Calculated properties

compound & space group & case & method & remark & calculated E_g (direct) [eV] & measured \\
\hline
Ta₂ZrSiC₄(112̄0) surface & No. 156 & film 6.7 angstroms in thickness & HSE06 & - & 0.800 & - \\
InAl4As3Sb2 & Imm2 & - & r2SCAN & - & 1.274 & - \\
InLaPo₂ & No. 38 & - & HSE06 & - & 0.385 & - \\
yttrium selenide (Y₂Se₃) & No. 70 & (001)-oriented surface, film 18.1 angstroms in thickness & PBEsol & - & 1.407 & - \\
lanthanum palladium oxide (La₂PdO₂) & No. 139 & (101)-oriented surface, film 11.3 angstroms in thickness & HSEsol & doubtful: the gap is so narrow that the bands may be crossed or inverted & 0.105 & - \\
Na2ThAs2 & P-3m1 & (10-11) surface, 13.7 Å film & HISS & - & 0.727 & - \\
rubidium lithium zinc oxide (RbLiZnO₂) & No. 119 & (100)-oriented surface, film 5.2 angstroms in thickness & HISS & - & 2.888 & - \\
In₄P₂AsSb(112̄0) surface & No. 156 & film 10.7 angstroms in thickness & r2SCAN & - & 1.069 & - \\
Al₃GaAsSb₃(112̄0) surface & No. 156 & film 8.5 angstroms in thickness & HSE06 & - & 1.968 & - \\
Ca3SnSe4 & P4/mmm & - & LDA & - & 0.378 & - \\
potassium zinc antimonide (KZnSb) & No. 187 & (112̄0)-oriented surface, film 11.2 angstroms in thickness & HSEsol & - & 1.180 & - \\
scandium bismuth selenide (ScBi₃Se₆) & No. 11 & (010)-oriented surface, film 4.0 angstroms in thickness & HISS+SOC & - & 1.710 & - \\
Pb₆Se₅Te(010) surface & No. 12 & film 13.1 angstroms in thickness & HSE06 & - & 1.512 & - \\
Ba3MgGe2 & Ibam & (010) surface, 15.3 Å film & HSE12+SOC & - & 0.677 & - \\
LaCN2F & - & (110) film, about 13 Å thick (on the ordered crystal's own axes) & HSE06 & - & 4.437 & - \\
magnesium silver indium selenide (Mg₂AgInSe₄) & No. 8 & (010)-oriented surface, film 6.4 angstroms in thickness & HSE06 & - & 1.868 & - \\
RbCsHOCl(010) surface & No. 8 & film 10.8 angstroms in thickness & PBEsol & - & 2.126 & - \\
magnesium cadmium sulfide (MgCdS₂) & No. 160 & (112̄0)-oriented surface, film 6.1 angstroms in thickness & HSE06 & - & 3.331 & - \\
Pt₄S₃Se₃Te₂ & No. 8 & 2D sheet, 2 ML & HSE06+D3(BJ) & - & 0.762 & - \\
vacancy-ordered double perovskite ZrCs₂Cl₆(110) surface & - & film 14.6 angstroms in thickness & HSE06 & - & 5.066 & ZrCs2Cl6 (Fm-3m): optical gap 4.77 eV (nanostructure, UV-visible absorption onset) \\
MgRb₂HF₃ & - & film, in (100) orientation,, film thickness ca. 10 Å, Miller indices {100} in the underlying tetragonal lattice, Tl substitution at the outermost Rb positions & HSEsol & - & 3.593 & - \\
osmium telluride (OsTe₂) & No. 58 & (010)-oriented surface, film 6.4 angstroms in thickness & HSEsol & - & 0.523 & - \\
strontium gold phosphide (SrAuP) & No. 109 & (100)-oriented surface, film 4.3 angstroms in thickness & r2SCAN+D3(BJ) & - & 0.448 & - \\
MoGaO₄F(100) surface & No. 129 & film 10.2 angstroms in thickness & HSE06 & - & 4.599 & - \\